First-principles data

1. ZnRh7 (Fm-3m): N12 Hill-averaged Poisson ratio 0.283, longitudinal wave speed c_L in a polycrystal 5.908 km s⁻¹, polycrystalline transverse sound velocity 3.252 km s⁻¹, Debye temperature from elastic constants 451.7 K
2. ScPd3B (Pm-3m), on the lattice of LaPd3B: HISS Hill-averaged Poisson ratio 0.455
3. Pd5Sr (F-43m): HSE06 Hill-averaged Poisson ratio 0.361, longitudinal wave speed c_L in a polycrystal 4.026 km s⁻¹, polycrystalline transverse sound velocity 1.878 km s⁻¹, Debye temperature from elastic constants 239.8 K
4. MoTa (Fd-3m), in the WMo lattice: r²SCAN Hill-averaged Poisson ratio 0.366, longitudinal wave speed c_L in a polycrystal 5.289 km s⁻¹, polycrystalline transverse sound velocity 2.430 km s⁻¹, Debye temperature from elastic constants 325.0 K
5. VPt3 (P63/mmc): r²SCAN Hill-averaged Poisson ratio 0.355, longitudinal wave speed c_L in a polycrystal 4.551 km s⁻¹, polycrystalline transverse sound velocity 2.160 km s⁻¹, Debye temperature from elastic constants 295.2 K
6. PbCu7 (Fm-3m): r²SCAN Hill-averaged Poisson ratio 0.371, longitudinal wave speed c_L in a polycrystal 4.167 km s⁻¹, polycrystalline transverse sound velocity 1.888 km s⁻¹, Debye temperature from elastic constants 267.5 K
7. RhMo3 (Pm-3n): r²SCAN Hill-averaged Poisson ratio 0.334, longitudinal wave speed c_L in a polycrystal 6.276 km s⁻¹, polycrystalline transverse sound velocity 3.132 km s⁻¹, Debye temperature from elastic constants 421.8 K
8. InCr4Mo (F-43m), in the MoCr4Al lattice: HSE06 Hill-averaged Poisson ratio 0.324, longitudinal wave speed c_L in a polycrystal 7.121 km s⁻¹, polycrystalline transverse sound velocity 3.631 km s⁻¹, Debye temperature from elastic constants 523.0 K
9. ZnKN3O6 (R3), in the KCdN3O6 lattice: PBEsol Hill-averaged Poisson ratio 0.248, longitudinal wave speed c_L in a polycrystal 3.161 km s⁻¹, polycrystalline transverse sound velocity 1.830 km s⁻¹, Debye temperature from elastic constants 252.6 K
10. Cs2SeI6 (Fm-3m): N12 Hill-averaged Poisson ratio 0.250, longitudinal wave speed c_L in a polycrystal 1.689 km s⁻¹, polycrystalline transverse sound velocity 0.975 km s⁻¹, Debye temperature from elastic constants 91.07 K
11. CoRb3H6 (Fm-3m): PBEsol (remark: doubtful) Hill-averaged Poisson ratio 0.245, longitudinal wave speed c_L in a polycrystal 3.606 km s⁻¹, polycrystalline transverse sound velocity 2.095 km s⁻¹, Debye temperature from elastic constants 281.2 K
12. ScMnGe (P4/nmm): r²SCAN Hill-averaged Poisson ratio 0.203, longitudinal wave speed c_L in a polycrystal 5.852 km s⁻¹, polycrystalline transverse sound velocity 3.573 km s⁻¹, Debye temperature from elastic constants 449.4 K
13. Rb2SeCl6 (Fm-3m): vdW-DF-C09 Hill-averaged Poisson ratio 0.262, longitudinal wave speed c_L in a polycrystal 3.353 km s⁻¹, polycrystalline transverse sound velocity 1.904 km s⁻¹, Debye temperature from elastic constants 211.0 K
14. half-Heusler ZrNiSn (F-43m): r²SCAN Hill-averaged Poisson ratio 0.246, longitudinal wave speed c_L in a polycrystal 5.538 km s⁻¹, polycrystalline transverse sound velocity 3.216 km s⁻¹, Debye temperature from elastic constants 397.7 K [experimental value: Poisson's ratio = 0.262 (half-Heusler, polycrystal, PECS sintered), Debye temperature = 398 K (from elastic constants, speeds of sound)]
15. BiSc3N (Pm-3m): r²SCAN Hill-averaged Poisson ratio 0.295, longitudinal wave speed c_L in a polycrystal 5.165 km s⁻¹, polycrystalline transverse sound velocity 2.785 km s⁻¹, Debye temperature from elastic constants 352.6 K
16. A15 RuCr3: HSE06 Hill-averaged Poisson ratio 0.332, longitudinal wave speed c_L in a polycrystal 7.003 km s⁻¹, polycrystalline transverse sound velocity 3.514 km s⁻¹, Debye temperature from elastic constants 514.0 K
17. Au7Ni (I4/mmm): EAM (force field) (remark: doubtful) Hill-averaged Poisson ratio 0.407, longitudinal wave speed c_L in a polycrystal 3.419 km s⁻¹, polycrystalline transverse sound velocity 1.351 km s⁻¹, Debye temperature from elastic constants 179.7 K
18. Ca2AlNbO6 (Fm-3m): HSE06 Hill-averaged Poisson ratio 0.254, longitudinal wave speed c_L in a polycrystal 8.863 km s⁻¹, polycrystalline transverse sound velocity 5.093 km s⁻¹, Debye temperature from elastic constants 752.3 K
19. LaPd5 (F-43m), on the lattice of LaCu5: r²SCAN Hill-averaged Poisson ratio 0.381, longitudinal wave speed c_L in a polycrystal 5.665 km s⁻¹, polycrystalline transverse sound velocity 2.485 km s⁻¹, Debye temperature from elastic constants 337.4 K
20. V7Ni (Im-3m): BEEF-vdW Hill-averaged Poisson ratio 0.382, longitudinal wave speed c_L in a polycrystal 6.178 km s⁻¹, polycrystalline transverse sound velocity 2.704 km s⁻¹, Debye temperature from elastic constants 386.1 K
21. SnSr3S (Pm-3m): r²SCAN Hill-averaged Poisson ratio 0.208, longitudinal wave speed c_L in a polycrystal 4.246 km s⁻¹, polycrystalline transverse sound velocity 2.577 km s⁻¹, Debye temperature from elastic constants 257.0 K
22. Os2Sc (Fd-3m), in the NpOs2 lattice: LDA Hill-averaged Poisson ratio 0.410
23. BiBaK (F-43m): HSE06 Hill-averaged Poisson ratio 0.279, longitudinal wave speed c_L in a polycrystal 2.670 km s⁻¹, polycrystalline transverse sound velocity 1.478 km s⁻¹, Debye temperature from elastic constants 134.0 K
24. 2H-NbSe2 (P63/mmc): rVV10 Hill-averaged Poisson ratio 0.321